Calculated properties

Task: estimate the r2SCAN+D3(BJ) result for orthorhombic ordered Ca2Si0.5Ge0.5O4 (F222).
Answer: cell volume per atom 13.4 Å³/atom

Task: estimate the r²SCAN result for rhombohedral InAlO3 (R-3).
Answer: formation energy from the elements -2.52 eV per atom

Task: estimate the LDA result for cubic YPdAs (F-43m) (remark: doubtful: the gap is so narrow that the bands may be crossed or inverted).
Answer: computed band gap 0.04 eV

Q: What does LDA (VWN) give for trigonal Y3AsTe2 (P-3m1) (+1.5% equibiaxial strain in (0001))?
A: The DOS near EF (about ±0.2 eV) is 0.484 states/eV per atom.

Task: estimate the PET-OMat-S (machine-learned potential) result for tetragonal CoSn2 (I4/mcm) (uniaxially strained by +2.4% along [100]).
Answer: cell volume per atom 18.9 Å³/atom
Experimentally, unstrained CoSn2 (I4/mcm) has a volume of 18.42 Å³/atom (diffraction).

Q: What does PBEsol give for Fe2Pt (Cmmm) (on the lattice of Fe2Co)?
A: The magnetic moment per atom is 1.62 μB per atom.

Q: What does mBEEF give for monoclinic Cu5Sn (C2)?
A: The formation energy from the elements is 0.00 eV per atom.

Task: estimate the LDA result for tetragonal YMnSi (P4/nmm) (remark: doubtful: it includes the strain energy of another functional's geometry).
Answer: formation energy from the elements -0.56 eV per atom

Q: What does HSE06 give for Zr4C2TeSe (P-6m2)?
A: The formation energy from the elements is -1.25 eV per atom.

Q: What does r2SCAN+D3(BJ) give for triclinic PdPtSn2S8 (P-1) (+2.4% equibiaxial strain in (100))?
A: The cell volume per atom is 21.3 Å³/atom.

Task: estimate the r²SCAN result for cubic CaF2 (uniaxially strained by +2% along [110]).
Answer: cell volume per atom 13.5 Å³/atom
In the lab, unstrained CaF2 (Fm-3m) shows a volume of 13.59 Å³/atom (298 K, diffraction).

Q: What does LDA give for tetragonal Na4GaI5 (I4/m) (remark: doubtful: it includes the strain energy of another functional's geometry)?
A: The formation energy from the elements is -1.33 eV per atom.

Q: What does PBEsol give for monoclinic LaHgHfP3 (P2_1/m)?
A: The cell volume per atom is 20.6 Å³/atom.

Q: What does PBEsol give for tetragonal Lu2CrO6 (I-42m) ([110], [001] shear strain component = +1.5%)?
A: The computed band gap is 2.15 eV.

Q: What does RPA@r2SCAN give for tetragonal ZrCdGa2 (P4/mmm)?
A: The formation energy from the elements is -0.41 eV per atom.

Task: estimate the HSE06 result for tetragonal Ta4CoSi (I422) (remark: without LO-TO splitting).
Answer: highest-frequency Γ mode without LO–TO splitting 435 cm⁻¹

Task: estimate the HSE06 result for tetragonal MgAg2SnSe4 (P-42m).
Answer: computed band gap 0.98 eV

Task: estimate the mBEEF result for cubic HfRuCoGa (F-43m).
Answer: cell volume per atom 14.0 Å³/atom

Task: estimate the PBEsol result for AlHfZn (I4mm).
Answer: Debye temperature from elastic constants 294.1 K

Q: What does r²SCAN give for MgTiRhIn (F-43m)?
A: The hole eff. mass (directional harmonic avg.) is 0.878 mₑ, the isotropic shear modulus μ (Hill approximation) is 40.53 GPa, the E_VRH is 110.2 GPa, the elastic constant C11 is 153.2 GPa and the elastic constant C12 is 118.3 GPa.

Task: estimate the PBEsol result for tetragonal ordered CdGe0.5Si0.5As2 (I-42m) (remark: without LO-TO splitting).
Answer: highest-frequency Γ mode without LO–TO splitting 373 cm⁻¹

Task: estimate the Stillinger-Weber (force field) result for tetragonal ordered CdS0.25Se0.5Te0.25 (P-4m2) (at p = 4 GPa).
Answer: cell volume per atom 26.5 Å³/atom

Task: estimate the PBEsol result for trigonal La4Lu2O9 (P3m1).
Answer: elastic constant C33 148.6 GPa, elastic constant C44 67.53 GPa, Poisson's ratio (Hill) 0.384, polycrystalline longitudinal elastic wave velocity vl 4.736 km/s, isotropic aggregate VS 2.054 km/s and Debye temperature from elastic constants 281.2 K

Task: estimate the PBEsol result for monoclinic MgZn4HgSe4Te2 (Cm).
Answer: polycrystalline longitudinal elastic wave velocity vl 3.797 km/s, isotropic aggregate VS 1.925 km/s and Debye temperature from elastic constants 217.5 K